Computed values

Crystal & Space group & Theory & Mean atomic volume [Å³/atom] & expt. \\
\hline
Ca$_5$GaBi$_6$ & C2/m, monoclinic & r2SCAN+rVV10 & 29.4 & - \\
Cr$_3$Ga & Pm-3n, cubic & r2SCAN & 14.3 & volume 12.58 Å³/atom (diffraction) \\